Relaxed structures from a DFT study of As on Ta's site in SrBi2Ta2O9 (Cmc21)

They can include metastable forms and reference structures, such as a clean host or a free molecule. Learned potentials proposed many of the starting structures, and made any amorphous part.

A periodic cell (AsBi36O162Sr18Ta35, charge -1, atomic moments summing to 0.9 μB), relaxed in r2SCAN with forces of up to 0.18 eV/Å left:
252
Lattice="12.5713 8.3291 0 12.5713 -8.3291 0 0 0 -16.6749" pbc="T T T"
Bi 7.535 -1.209 -16.298
Bi 17.6 -1.203 -16.299
Bi 4.994 1.56 -16.273
Bi 20.127 1.581 -16.266
Bi 7.527 4.335 -16.298
Bi 17.59 4.354 -16.308
O 2.181 0.094 -15.55
O 10.443 -2.676 -15.534
O 14.71 -2.664 -15.537
O 22.91 0.093 -15.547
O 10.46 2.867 -15.526
O 14.694 2.861 -15.521
O 10.82 -5.478 -15.387
O 14.309 -5.462 -15.355
O 10.889 0.064 -15.397
O 14.255 0.065 -15.394
O 10.886 5.626 -15.392
O 14.267 5.609 -15.401
O 6.288 -2.67 -15.111
O 18.843 -2.679 -15.101
O 6.266 0.1 -15.102
O 18.874 0.096 -15.102
O 6.264 2.866 -15.086
O 18.825 2.888 -15.106
O 12.403 -7.201 -14.078
O 12.573 -1.655 -14.085
O 8.629 -0.984 -14.109
O 16.516 -0.986 -14.107
O 21.13 1.819 -14.136
O 12.575 3.92 -14.084
O 8.629 4.557 -14.112
O 16.518 4.564 -14.11
As 14.786 -6.854 -13.97
Sr 12.573 -4.2 -13.979
Ta 10.475 -1.374 -14.014
Ta 14.669 -1.374 -14.013
Sr 12.572 1.409 -13.988
Ta 23.016 1.386 -13.996
O 3.951 1.754 -14.032
Ta 10.48 4.193 -14.014
Ta 14.67 4.189 -14.012
Sr 12.613 7 -13.991
Bi 7.536 -4.345 -13.53
Bi 17.589 -4.328 -13.506
Bi 20.116 -1.564 -13.513
Bi 5.019 -1.547 -13.517
Bi 7.541 1.221 -13.523
Bi 17.599 1.213 -13.521
O 10.443 -2.85 -12.739
O 14.704 -2.85 -12.74
O 2.165 -0.054 -12.725
O 22.907 -0.098 -12.737
O 10.459 2.704 -12.746
O 14.693 2.701 -12.745
O 10.8 -5.605 -12.602
O 14.295 -5.615 -12.632
O 10.889 -0.051 -12.622
O 14.255 -0.05 -12.623
O 10.883 5.505 -12.62
O 14.268 5.506 -12.621
O 6.293 -2.853 -12.324
O 18.844 -2.865 -12.32
O 6.273 -0.082 -12.324
O 18.875 -0.087 -12.325
O 6.297 2.691 -12.322
O 18.836 2.693 -12.322
Sr 12.589 -6.932 -11.261
O 8.6 -4.522 -11.292
O 16.536 -4.533 -11.306
O 12.57 -3.944 -11.332
O 3.956 -1.779 -11.318
O 21.189 -1.809 -11.308
Ta 2.113 -1.355 -11.269
O 8.631 1.004 -11.341
O 16.515 0.997 -11.335
O 12.573 1.649 -11.304
O 12.56 7.208 -11.322
Ta 10.454 -4.174 -11.23
Ta 14.683 -4.191 -11.247
Sr 12.574 -1.412 -11.216
Ta 10.478 1.382 -11.237
Ta 14.668 1.379 -11.237
Sr 12.58 4.172 -11.212
Ta 10.465 6.931 -11.233
Bi 7.542 -1.214 -10.752
Bi 17.598 4.359 -10.754
Bi 17.604 -1.208 -10.742
Bi 5.035 1.567 -10.746
Bi 20.108 1.579 -10.737
Bi 7.548 4.345 -10.739
O 10.473 -2.687 -9.962
O 14.665 -2.702 -9.966
O 23.022 0.081 -9.961
O 10.452 2.86 -9.964
O 14.693 2.856 -9.963
O 2.11 0.074 -9.938
O 14.263 5.616 -9.852
O 10.876 -5.49 -9.838
O 14.271 -5.498 -9.844
O 10.883 0.061 -9.842
O 14.263 0.054 -9.847
O 10.882 5.61 -9.839
O 6.275 0.094 -9.551
O 6.302 -2.679 -9.547
O 18.842 -2.684 -9.543
O 18.873 0.097 -9.548
O 6.303 2.866 -9.538
O 18.835 2.875 -9.541
O 8.628 -0.997 -8.558
O 16.518 -1.005 -8.566
O 21.198 1.783 -8.555
O 8.627 4.557 -8.551
O 16.521 4.564 -8.552
O 12.57 -7.176 -8.526
Ta 10.478 -6.921 -8.457
Ta 14.669 -6.922 -8.454
O 12.572 -1.628 -8.52
Ta 10.476 -1.368 -8.453
Ta 14.669 -1.376 -8.46
O 3.947 1.779 -8.546
O 12.571 3.925 -8.53
Ta 10.478 4.185 -8.454
Ta 14.67 4.203 -8.471
Sr 12.576 -4.151 -8.437
Sr 12.58 1.407 -8.432
Sr 12.581 6.962 -8.444
Bi 7.54 -4.335 -7.968
Bi 17.604 -4.342 -7.964
Bi 5.031 -1.563 -7.964
Bi 20.114 -1.562 -7.961
Bi 7.542 1.214 -7.966
Bi 17.601 1.218 -7.962
O 10.455 -2.851 -7.185
O 14.691 -2.851 -7.183
O 2.114 -0.067 -7.175
O 23.029 -0.073 -7.185
O 10.461 2.702 -7.184
O 14.682 2.712 -7.186
O 10.878 -5.602 -7.06
O 14.263 -5.6 -7.059
O 10.879 -0.048 -7.062
O 14.273 -0.049 -7.069
O 10.88 5.504 -7.062
O 14.267 5.51 -7.066
O 6.3 -2.866 -6.769
O 18.843 -2.866 -6.766
O 6.273 -0.089 -6.769
O 18.871 -0.091 -6.77
O 6.303 2.686 -6.764
O 18.845 2.686 -6.771
O 16.518 -4.551 -5.772
O 8.627 -4.549 -5.773
O 3.946 -1.77 -5.776
O 21.2 -1.772 -5.775
O 8.627 1.006 -5.776
O 16.523 1.011 -5.78
Ta 10.475 -4.172 -5.672
Ta 14.67 -4.174 -5.671
O 12.572 -3.911 -5.748
Ta 2.098 -1.391 -5.673
Sr 12.58 -1.389 -5.651
Ta 10.474 1.382 -5.673
Ta 14.675 1.391 -5.678
O 12.573 1.635 -5.747
Sr 12.581 4.161 -5.652
Ta 10.478 6.937 -5.673
O 12.572 7.193 -5.747
Sr 12.572 -6.944 -5.648
Bi 7.54 -1.206 -5.178
Bi 17.6 -1.203 -5.178
Bi 5.029 1.57 -5.179
Bi 20.116 1.572 -5.181
Bi 7.542 4.346 -5.18
Bi 17.598 4.345 -5.182
O 10.454 -2.686 -4.41
O 14.69 -2.691 -4.406
O 2.118 0.093 -4.411
O 23.03 0.091 -4.41
O 10.458 2.863 -4.408
O 14.686 2.862 -4.405
O 10.881 -5.486 -4.275
O 14.265 -5.487 -4.275
O 10.879 0.062 -4.28
O 14.276 0.061 -4.285
O 10.88 5.615 -4.281
O 14.267 5.615 -4.282
O 6.295 -2.677 -3.993
O 18.843 -2.678 -3.99
O 6.273 0.101 -3.988
O 18.873 0.1 -3.99
O 6.3 2.874 -3.985
O 18.84 2.872 -3.994
O 12.573 -7.179 -2.973
O 12.574 -1.628 -2.975
O 8.627 -1.002 -2.99
O 16.521 -1.008 -2.992
O 3.945 1.779 -2.995
O 21.204 1.784 -2.999
O 12.572 3.917 -2.972
O 8.629 4.556 -2.996
O 16.52 4.559 -2.996
Ta 10.48 -6.924 -2.885
Ta 14.665 -6.927 -2.885
Sr 12.578 -4.152 -2.853
Ta 10.476 -1.372 -2.893
Ta 14.671 -1.375 -2.89
Sr 12.581 1.402 -2.873
Ta 10.479 4.185 -2.891
Ta 14.668 4.193 -2.883
Sr 12.576 6.958 -2.856
Bi 7.539 -4.338 -2.401
Bi 17.593 -4.345 -2.4
Bi 5.019 -1.564 -2.397
Bi 20.115 -1.57 -2.396
Bi 7.534 1.217 -2.391
Bi 17.606 1.216 -2.398
O 2.116 -0.095 -1.651
O 10.476 -2.858 -1.631
O 14.673 -2.857 -1.624
O 23.017 -0.095 -1.643
O 10.455 2.696 -1.63
O 14.693 2.698 -1.626
O 10.884 -5.615 -1.487
O 14.275 -5.612 -1.484
O 10.882 -0.053 -1.5
O 14.266 -0.053 -1.501
O 10.891 5.497 -1.501
O 14.257 5.5 -1.504
O 6.301 -2.863 -1.212
O 18.841 -2.878 -1.209
O 6.265 -0.094 -1.205
O 18.866 -0.104 -1.213
O 6.282 2.673 -1.202
O 18.835 2.692 -1.216
O 8.613 -4.532 -0.231
O 16.535 -4.544 -0.212
O 12.575 -3.935 -0.157
O 3.956 -1.78 -0.234
O 21.196 -1.82 -0.234
O 8.629 1.008 -0.21
O 16.517 0.997 -0.21
O 12.575 1.647 -0.192
O 12.564 7.215 -0.165
Ta 10.467 -4.178 -0.106
Ta 14.686 -4.183 -0.09
Ta 2.112 -1.363 -0.086
Sr 12.576 -1.406 -0.09
Ta 23.035 -1.39 -0.111
Ta 10.478 1.382 -0.114
Ta 14.669 1.381 -0.113
Sr 12.579 4.168 -0.088
Sr 12.606 -6.927 0.001

A periodic cell (AsBi36O162Sr18Ta35, charge +1, atomic moments summing to 0.9 μB), relaxed in r2SCAN with forces of up to 0.13 eV/Å left:
252
Lattice="12.5713 8.3291 0 12.5713 -8.3291 0 0 0 -16.6749" pbc="T T T"
Bi 20.042 1.548 -16.366
Bi 7.532 -1.206 -16.297
Bi 17.557 -1.207 -16.304
Bi 4.997 1.538 -16.344
Bi 7.495 4.326 -16.281
Bi 17.581 4.358 -16.289
O 10.449 -2.711 -15.513
O 14.698 -2.726 -15.497
O 23.094 0.08 -15.486
O 10.459 2.854 -15.517
O 14.695 2.852 -15.507
O 10.844 -5.526 -15.387
O 10.88 0.049 -15.405
O 14.262 0.044 -15.409
O 2.115 0.121 -15.413
O 10.88 5.607 -15.4
O 14.27 5.613 -15.399
O 14.345 -5.572 -15.339
O 6.305 -2.692 -15.096
O 18.773 -2.72 -15.089
O 6.251 0.095 -15.103
O 18.852 0.078 -15.122
O 6.232 2.833 -15.087
O 18.823 2.861 -15.119
O 12.739 -7.153 -14.082
O 12.571 -1.64 -14.087
O 8.622 -0.999 -14.115
O 16.513 -0.998 -14.12
O 12.574 3.928 -14.081
O 8.615 4.544 -14.12
O 16.521 4.567 -14.112
As 14.544 -6.916 -14.007
Sr 12.575 -4.171 -14.006
Ta 10.474 -1.375 -14.014
Ta 14.662 -1.374 -14.012
Sr 12.571 1.408 -13.994
Ta 22.953 1.42 -14.015
O 3.749 1.687 -14.023
O 21.148 1.697 -14.043
Ta 10.467 4.183 -14.014
Ta 14.669 4.19 -14.01
Sr 12.567 6.972 -14.004
Bi 17.585 -4.368 -13.482
Bi 7.489 -4.308 -13.529
Bi 20.071 -1.574 -13.539
Bi 5.012 -1.536 -13.525
Bi 7.547 1.201 -13.521
Bi 17.589 1.208 -13.52
O 2.091 0.039 -12.773
O 14.275 -5.641 -12.696
O 10.461 -2.851 -12.737
O 14.686 -2.846 -12.735
O 23.106 -0.054 -12.744
O 10.459 2.703 -12.741
O 14.689 2.722 -12.724
O 10.868 -5.61 -12.642
O 10.88 -0.052 -12.624
O 14.264 -0.044 -12.629
O 10.873 5.509 -12.627
O 14.27 5.539 -12.646
O 6.29 -2.86 -12.335
O 18.805 -2.902 -12.347
O 6.271 -0.094 -12.325
O 18.86 -0.103 -12.333
O 6.283 2.654 -12.329
O 18.815 2.696 -12.326
O 16.522 -4.548 -11.377
O 21.187 -1.752 -11.371
O 3.947 -1.719 -11.39
O 8.617 -4.541 -11.337
Ta 14.653 -4.201 -11.265
O 12.586 -3.957 -11.341
Ta 2.091 -1.346 -11.275
O 8.627 1.005 -11.338
O 16.516 0.998 -11.339
O 12.576 1.641 -11.303
O 12.585 7.191 -11.306
Sr 12.572 -6.945 -11.242
Ta 10.457 -4.178 -11.24
Sr 12.574 -1.409 -11.219
Ta 23.03 -1.396 -11.245
Ta 10.476 1.379 -11.234
Ta 14.665 1.38 -11.233
Sr 12.586 4.174 -11.223
Bi 7.545 -1.21 -10.742
Bi 17.577 -1.199 -10.725
Bi 5.021 1.539 -10.733
Bi 20.097 1.572 -10.744
Bi 7.536 4.329 -10.712
Bi 17.596 4.348 -10.738
O 10.48 -2.708 -9.963
O 14.686 -2.739 -9.966
O 2.121 0.086 -9.954
O 23.025 0.075 -9.964
O 10.459 2.857 -9.96
O 14.693 2.85 -9.95
O 10.877 -5.5 -9.855
O 14.283 -5.513 -9.863
O 14.269 0.043 -9.854
O 10.871 5.618 -9.855
O 14.317 5.636 -9.876
O 10.883 0.053 -9.845
O 6.296 -2.671 -9.552
O 18.842 -2.675 -9.552
O 18.831 2.882 -9.552
O 6.277 0.097 -9.544
O 18.862 0.104 -9.545
O 6.293 2.871 -9.548
O 8.631 -1.004 -8.559
O 16.518 -1.011 -8.567
O 21.194 1.779 -8.565
O 12.578 3.949 -8.552
O 8.626 4.55 -8.575
O 12.574 -7.176 -8.529
Ta 10.472 -6.924 -8.461
Ta 14.671 -6.923 -8.452
O 12.579 -1.637 -8.529
Ta 10.479 -1.371 -8.454
Ta 14.665 -1.382 -8.459
O 3.952 1.776 -8.541
Ta 10.481 4.185 -8.458
Ta 14.675 4.197 -8.463
O 16.527 4.557 -8.545
Sr 12.575 -4.158 -8.438
Sr 12.584 1.408 -8.435
Sr 12.579 6.958 -8.446
Bi 7.541 -4.337 -7.961
Bi 17.593 -4.344 -7.951
Bi 5.031 -1.561 -7.957
Bi 20.106 -1.552 -7.957
Bi 7.547 1.214 -7.954
Bi 17.592 1.222 -7.955
O 10.462 -2.848 -7.178
O 14.688 -2.845 -7.168
O 2.113 -0.061 -7.165
O 23.03 -0.069 -7.178
O 10.473 2.71 -7.181
O 14.681 2.724 -7.173
O 10.873 -5.6 -7.068
O 14.266 -5.593 -7.068
O 10.883 -0.05 -7.065
O 14.282 -0.048 -7.074
O 10.876 5.506 -7.068
O 14.268 5.516 -7.072
O 6.303 -2.864 -6.763
O 18.841 -2.867 -6.765
O 6.277 -0.09 -6.76
O 18.864 -0.091 -6.765
O 6.304 2.686 -6.762
O 18.842 2.684 -6.771
O 16.521 -4.554 -5.77
O 8.623 -4.548 -5.773
O 3.948 -1.772 -5.772
O 21.197 -1.775 -5.776
O 8.633 1.01 -5.773
O 16.523 1.012 -5.77
Sr 12.568 -6.946 -5.653
Ta 10.473 -4.175 -5.673
Ta 14.671 -4.177 -5.67
O 12.573 -3.921 -5.738
Sr 12.584 -1.394 -5.65
Ta 10.48 1.381 -5.673
Ta 14.671 1.388 -5.665
O 12.578 1.629 -5.742
Ta 10.475 6.933 -5.673
Ta 14.669 6.933 -5.671
O 12.572 7.189 -5.741
Sr 12.582 4.161 -5.648
Bi 7.539 -1.213 -5.176
Bi 17.597 -1.211 -5.184
Bi 5.034 1.567 -5.179
Bi 20.111 1.569 -5.182
Bi 7.544 4.348 -5.185
Bi 17.59 4.348 -5.185
O 10.454 -2.7 -4.393
O 14.693 -2.713 -4.379
O 2.119 0.064 -4.373
O 23.024 0.078 -4.393
O 10.473 2.86 -4.396
O 14.683 2.853 -4.381
O 10.873 -5.5 -4.28
O 14.269 -5.506 -4.283
O 14.284 0.045 -4.282
O 10.878 0.054 -4.28
O 10.879 5.609 -4.281
O 14.269 5.604 -4.284
O 6.295 -2.68 -3.983
O 18.843 -2.68 -3.987
O 6.273 0.093 -3.978
O 18.866 0.094 -3.986
O 6.301 2.875 -3.98
O 18.835 2.873 -3.992
O 12.571 -7.181 -2.959
O 12.579 -1.638 -2.965
O 8.628 -1.007 -2.97
O 16.521 -1.01 -2.972
O 3.948 1.786 -2.981
O 21.192 1.782 -2.985
O 8.626 4.562 -2.986
O 16.528 4.558 -2.994
Ta 10.468 -6.925 -2.89
Ta 14.668 -6.922 -2.888
Sr 12.575 -4.158 -2.868
Ta 10.479 -1.369 -2.893
Ta 14.669 -1.383 -2.878
Sr 12.583 1.412 -2.872
O 12.579 3.949 -2.935
Ta 10.474 4.186 -2.891
Ta 14.675 4.206 -2.869
Sr 12.584 6.956 -2.855
Bi 7.517 -4.33 -2.424
Bi 17.595 -4.343 -2.413
Bi 5.013 -1.565 -2.398
Bi 20.103 -1.57 -2.4
Bi 7.542 1.21 -2.397
Bi 17.575 1.203 -2.424
O 10.498 -2.854 -1.604
O 14.678 -2.856 -1.577
O 23.022 -0.067 -1.602
O 2.119 -0.033 -1.571
O 10.455 2.703 -1.623
O 14.691 2.713 -1.609
O 10.878 -5.6 -1.498
O 14.261 -5.596 -1.497
O 10.888 -0.051 -1.503
O 14.262 -0.048 -1.505
O 10.869 5.518 -1.496
O 14.319 5.539 -1.484
O 6.289 -2.86 -1.207
O 18.838 -2.87 -1.204
O 6.252 -0.076 -1.199
O 18.862 -0.076 -1.206
O 6.28 2.672 -1.196
O 18.819 2.686 -1.224
O 16.522 -4.573 -0.219
O 8.613 -4.55 -0.216
O 21.19 -1.767 -0.174
O 3.956 -1.721 -0.17
O 8.625 1.001 -0.213
O 16.515 0.993 -0.217
O 12.575 1.645 -0.183
O 12.588 7.193 -0.174
Sr 12.572 -6.944 -0.082
Ta 10.448 -4.181 -0.117
Ta 14.678 -4.204 -0.088
O 12.588 -3.981 -0.108
Sr 12.575 -1.419 -0.091
Ta 2.105 -1.337 -0.054
Ta 10.476 1.379 -0.116
Ta 14.665 1.381 -0.112
Sr 12.587 4.175 -0.094
Ta 10.464 6.929 -0.107

A periodic cell (AsBi36O162Sr18Ta35, charge +2), relaxed in r2SCAN:
252
Lattice="12.5713 8.3291 0 12.5713 -8.3291 0 0 0 -16.6749" pbc="T T T"
Bi 20.032 1.54 -16.37
Bi 7.567 -1.18 -16.302
Bi 17.55 -1.217 -16.29
Bi 17.597 4.376 -16.296
Bi 7.666 4.57 -16.347
O 14.691 -2.751 -15.478
O 10.409 -2.707 -15.509
O 23.057 0.072 -15.484
O 14.706 2.836 -15.5
O 10.441 2.851 -15.528
O 10.793 -5.53 -15.384
O 10.893 0.043 -15.413
O 14.255 0.024 -15.41
O 2.038 0.099 -15.419
O 10.901 5.595 -15.406
O 14.257 5.601 -15.414
O 14.395 -5.612 -15.324
O 6.257 0.214 -15.273
O 18.812 -2.776 -15.091
O 6.313 -2.674 -15.099
O 18.839 0.073 -15.124
O 18.813 2.87 -15.125
O 4.49 2.31 -14.713
O 12.683 -7.128 -14.089
O 12.559 -1.661 -14.08
O 16.512 -1.029 -14.122
O 8.614 -0.922 -14.125
O 12.573 3.917 -14.09
O 8.63 4.583 -14.14
O 16.511 4.587 -14.094
As 14.475 -6.948 -14.005
Sr 12.56 -4.197 -14.015
Ta 10.471 -1.369 -14.017
Ta 14.652 -1.383 -14.012
Sr 12.567 1.402 -14.002
Ta 22.925 1.421 -14.005
O 21.114 1.684 -14.018
Ta 10.481 4.182 -14.02
Ta 14.661 4.183 -14.011
Sr 12.565 6.98 -13.995
O 3.798 1.363 -13.854
Bi 7.473 -4.28 -13.544
Bi 4.96 -1.531 -13.521
Bi 20.11 -1.527 -13.485
Bi 7.563 1.205 -13.456
Bi 17.586 1.229 -13.521
Bi 17.439 -4.123 -13.314
O 2.012 0.018 -12.771
O 10.458 2.706 -12.754
O 14.297 -5.653 -12.7
O 14.709 -2.855 -12.73
O 10.429 -2.841 -12.736
O 23.097 -0.056 -12.74
O 14.673 2.718 -12.722
O 10.838 -5.603 -12.634
O 10.88 -0.053 -12.631
O 14.259 -0.049 -12.63
O 10.874 5.506 -12.628
O 14.25 5.532 -12.646
O 6.266 -0.075 -12.354
O 6.246 2.761 -12.421
O 6.271 -2.839 -12.335
O 18.832 -2.779 -12.255
O 18.87 -0.044 -12.32
O 18.795 2.731 -12.33
O 12.578 -3.947 -11.363
O 3.935 -1.697 -11.424
O 21.189 -1.727 -11.377
O 8.612 1.036 -11.442
O 8.589 -4.513 -11.313
O 16.505 -4.507 -11.307
Ta 2.076 -1.35 -11.274
O 16.515 1.022 -11.335
O 12.549 1.638 -11.304
O 12.566 7.176 -11.281
Sr 12.555 -6.953 -11.242
Ta 10.426 -4.178 -11.239
Ta 14.594 -4.203 -11.246
Sr 12.553 -1.405 -11.215
Ta 10.492 1.388 -11.242
Ta 14.671 1.375 -11.233
Sr 12.58 4.174 -11.214
Ta 10.476 6.934 -11.237
Bi 5.012 1.572 -10.761
Bi 20.089 1.573 -10.753
Bi 17.587 4.327 -10.755
Bi 7.516 -1.241 -10.736
Bi 17.6 -1.196 -10.706
Bi 7.556 4.351 -10.702
O 10.484 -2.709 -9.961
O 14.641 -2.745 -9.956
O 2.107 0.077 -9.951
O 23.022 0.077 -9.959
O 10.429 2.852 -9.966
O 10.87 -5.496 -9.856
O 14.245 -5.519 -9.862
O 14.261 0.038 -9.859
O 10.835 0.056 -9.853
O 14.672 2.84 -9.946
O 10.846 5.609 -9.851
O 14.32 5.627 -9.877
O 6.276 -2.676 -9.564
O 6.263 0.103 -9.569
O 6.301 2.874 -9.574
O 18.819 2.881 -9.558
O 18.844 -2.675 -9.523
O 18.878 0.105 -9.532
O 8.609 -1.024 -8.563
O 16.506 -1.022 -8.554
O 3.938 1.786 -8.584
O 21.188 1.785 -8.558
O 12.562 3.944 -8.553
O 8.615 4.544 -8.561
O 12.565 -7.185 -8.52
Ta 10.466 -6.925 -8.457
Ta 14.662 -6.93 -8.451
O 12.559 -1.621 -8.528
Ta 10.462 -1.378 -8.451
Ta 14.653 -1.383 -8.456
Ta 10.473 4.179 -8.451
Ta 14.673 4.189 -8.46
O 16.523 4.543 -8.53
Sr 12.556 -4.155 -8.422
Sr 12.572 1.401 -8.432
Sr 12.573 6.951 -8.445
Bi 7.546 -4.348 -7.975
Bi 17.589 -4.335 -7.965
Bi 5.011 -1.571 -7.958
Bi 7.531 1.211 -7.98
Bi 20.109 -1.559 -7.939
Bi 17.581 1.216 -7.947
O 10.45 -2.852 -7.173
O 14.663 -2.844 -7.16
O 2.12 -0.059 -7.158
O 23.017 -0.069 -7.171
O 10.468 2.702 -7.181
O 14.666 2.724 -7.166
O 10.87 -5.602 -7.065
O 14.262 -5.596 -7.068
O 10.864 -0.052 -7.069
O 14.275 -0.047 -7.076
O 10.869 5.502 -7.065
O 14.258 5.517 -7.075
O 6.299 -2.871 -6.779
O 18.83 -2.874 -6.755
O 6.271 -0.095 -6.776
O 18.85 -0.101 -6.754
O 6.286 2.671 -6.781
O 18.84 2.681 -6.777
O 8.614 -4.572 -5.78
O 16.517 -4.551 -5.783
O 3.944 -1.779 -5.77
O 21.195 -1.785 -5.756
O 8.621 1.004 -5.769
O 16.52 1.02 -5.777
Sr 12.561 -6.949 -5.654
Ta 10.463 -4.182 -5.666
Ta 14.67 -4.183 -5.669
O 12.561 -3.932 -5.723
Sr 12.577 -1.401 -5.652
Ta 10.471 1.373 -5.675
Ta 14.664 1.374 -5.663
O 12.573 1.619 -5.744
Sr 12.577 4.152 -5.653
Ta 10.473 6.928 -5.672
Ta 14.665 6.927 -5.67
O 12.569 7.189 -5.741
Bi 7.557 -1.211 -5.222
Bi 17.576 -1.234 -5.203
Bi 5.048 1.565 -5.184
Bi 20.111 1.567 -5.184
Bi 7.539 4.323 -5.182
Bi 17.596 4.306 -5.233
O 10.428 -2.709 -4.387
O 14.695 -2.731 -4.369
O 2.109 0.051 -4.358
O 23.017 0.062 -4.381
O 14.669 2.842 -4.375
O 10.48 2.853 -4.398
O 10.857 -5.511 -4.278
O 14.272 -5.52 -4.279
O 10.875 0.048 -4.288
O 14.29 0.033 -4.285
O 10.886 5.598 -4.283
O 14.263 5.597 -4.286
O 6.306 -2.702 -4.026
O 18.855 -2.66 -4.016
O 6.284 0.07 -4.009
O 18.857 0.063 -3.976
O 6.316 2.844 -3.973
O 18.82 2.854 -4.004
O 12.567 -1.643 -2.992
O 8.634 -0.968 -2.977
O 21.174 1.764 -2.996
O 8.619 4.545 -3.003
O 16.527 4.551 -3.027
O 12.547 -7.194 -2.95
Ta 14.652 -6.927 -2.886
Sr 12.564 -4.166 -2.865
Ta 10.483 -1.37 -2.894
Ta 14.66 -1.402 -2.869
O 16.515 -1.036 -2.946
Sr 12.579 1.406 -2.885
Ta 23.028 1.397 -2.889
O 3.94 1.757 -2.915
O 12.588 3.95 -2.919
Ta 10.463 4.182 -2.898
Ta 14.671 4.19 -2.879
Sr 12.583 6.944 -2.875
Bi 5.03 -1.634 -2.524
Bi 20.069 -1.518 -2.519
Bi 7.512 -4.358 -2.421
Bi 7.571 1.19 -2.425
Bi 17.545 1.18 -2.41
Bi 17.598 -4.382 -2.326
O 10.5 -2.852 -1.599
O 14.61 -2.852 -1.558
O 22.965 -0.075 -1.592
O 2.074 -0.03 -1.556
O 10.455 2.698 -1.628
O 14.711 2.713 -1.601
O 10.858 -5.605 -1.498
O 14.233 -5.602 -1.491
O 10.915 -0.053 -1.511
O 14.242 -0.047 -1.512
O 10.843 5.51 -1.501
O 14.337 5.544 -1.482
O 6.287 -0.156 -1.294
O 6.259 -2.891 -1.248
O 18.905 -2.87 -1.242
O 18.862 -0.095 -1.217
O 18.798 2.667 -1.217
O 6.223 2.564 -1.096
O 16.503 -4.519 -0.323
O 8.647 0.952 -0.257
O 8.594 -4.549 -0.238
O 16.504 0.942 -0.22
O 12.58 1.649 -0.181
O 12.538 7.189 -0.193
Sr 12.563 -6.931 -0.078
Ta 10.433 -4.183 -0.115
Ta 14.674 -4.23 -0.072
O 12.566 -4.007 -0.07
O 21.199 -1.857 -0.093
O 3.969 -1.616 -0.131
Ta 2.112 -1.356 -0.061
Sr 12.573 -1.446 -0.099
Ta 10.482 1.373 -0.124
Ta 14.654 1.37 -0.114
Sr 12.581 4.165 -0.111
Ta 10.523 6.939 -0.106
Bi 4.853 1.175 -0.004

A periodic cell (AsBi16O72Sr8Ta15, charge +2), relaxed in r2SCAN with forces of up to 0.36 eV/Å left:
112
Lattice="0 0 -11.1166 0 11.1055 -5.5583 12.5713 -2.7764 0" pbc="T T T"
O 10.483 8.356 -15.46
O 1.752 8.379 -15.375
O 6.307 8.419 -15.124
O 8.634 4.454 -14.167
O 0.019 6.717 -14.056
O 3.965 7.309 -14.056
Ta 10.489 4.14 -14.019
Sr 12.502 6.863 -13.991
Ta 2.111 6.966 -13.938
Bi 5.023 4.024 -13.568
Bi 7.524 6.783 -13.534
Bi 5.005 9.529 -13.548
O 10.504 2.703 -12.688
O 10.478 8.261 -12.72
O 1.683 2.72 -12.622
O 2.099 5.476 -12.645
O 10.843 5.488 -12.638
O 1.668 8.278 -12.599
O 6.318 2.693 -12.383
O 6.301 8.251 -12.352
O 6.274 5.458 -12.335
O 3.951 3.747 -11.39
O 3.931 9.361 -11.39
Sr 12.502 -1.395 -11.303
O 8.6 1.026 -11.3
O 8.611 6.514 -11.301
O 12.557 7.177 -11.269
Ta 2.075 9.735 -11.265
Ta 10.436 1.359 -11.221
Ta 2.105 4.082 -11.207
Sr 12.564 4.116 -11.208
O 0.026 4.324 -11.208
Ta 10.463 6.915 -11.232
Bi 5.077 1.556 -10.99
Bi 7.482 -1.203 -10.812
Bi 5.008 7.153 -10.764
Bi 7.519 4.376 -10.744
O 2.434 0.101 -9.902
O 10.483 2.804 -9.903
O 2.154 5.517 -9.86
O 10.879 5.563 -9.857
O 1.747 8.389 -9.877
O 10.435 8.355 -9.922
O 10.831 -0.024 -9.848
O 1.753 2.623 -9.822
O 6.22 0.115 -9.607
O 6.302 8.44 -9.583
O 6.177 2.832 -9.546
O 6.25 5.653 -9.53
As 1.861 1.146 -8.663
O 0.127 1.09 -8.584
O 3.962 7.365 -8.567
Ta 10.335 -1.385 -8.466
O 8.536 -1.079 -8.511
Sr 0.018 4.149 -8.483
Ta 10.478 4.179 -8.452
O 8.633 4.535 -8.519
O 0.054 6.699 -8.526
Ta 2.105 6.938 -8.466
Sr 0.011 9.732 -8.471
Bi 7.417 1.305 -8.071
Bi 5.031 4.162 -7.961
Bi 7.56 6.819 -7.986
Bi 5.001 9.529 -8.014
O 3.089 2.124 -7.724
O 1.99 -0.101 -7.326
O 10.885 -0.079 -7.11
O 10.539 2.726 -7.134
O 1.861 2.767 -7.087
O 10.93 5.529 -7.078
O 2.207 5.567 -7.094
O 1.7 8.305 -7.06
O 10.508 8.287 -7.139
O 6.22 -0.036 -6.813
O 6.223 2.709 -6.83
O 6.274 5.522 -6.782
O 6.314 8.28 -6.793
O 0.13 4.277 -5.86
O 8.637 6.575 -5.795
O 3.967 9.311 -5.813
O 8.637 1.036 -5.749
Ta 10.467 1.339 -5.709
Sr 0.039 1.383 -5.664
O 4.002 3.849 -5.733
Sr 0.009 6.89 -5.663
Ta 10.483 6.916 -5.681
Ta 2.108 9.652 -5.698
Ta 2.159 4.235 -5.587
O 0.058 9.987 -5.636
Bi 7.523 -1.173 -5.243
Bi 5.011 1.598 -5.212
Bi 7.565 4.352 -5.171
Bi 5.033 7.138 -5.203
O 2.126 0.103 -4.432
O 10.598 2.757 -4.369
O 10.91 0.005 -4.331
O 1.765 2.838 -4.268
O 10.859 5.543 -4.322
O 2.107 5.637 -4.315
O 6.269 0.115 -4.027
O 6.316 2.869 -4.007
O 6.285 5.653 -3.996
O 8.621 -0.994 -3.023
O 0.007 1.154 -2.972
Ta 10.469 -1.374 -2.923
Ta 2.122 1.401 -2.887
Sr 12.566 1.388 -2.864
O 3.972 1.764 -2.921
Bi 7.554 1.221 -2.513
O 2.112 -0.067 -1.593
O 10.844 -0.026 -1.528
O 6.248 -0.033 -1.25
